rhombohedral In₂SnI₆ (R3)
functional: r²SCAN+D3(BJ)
theoretical minimum direct energy gap: 1.892 eV

C30H12O4 (P-1), at 2 GPa
functional: SCC-DFTB+LJ (tight binding)
theoretical minimum direct energy gap: 1.628 eV
experiment: C30H12O4 (P-1): optical gap 2.2 eV (film, UV-vis absorption onset)

monoclinic CaSnCl₄ (C2/m), at the lattice parameters of CaSnBr₄
functional: HSE06
theoretical minimum direct energy gap: 4.124 eV
reciprocal of the direction-averaged inverse hole effective mass: 1.493 m₀

Hg2Mg3Te5 (R3m)
functional: r2SCAN
theoretical minimum direct energy gap: 0.785 eV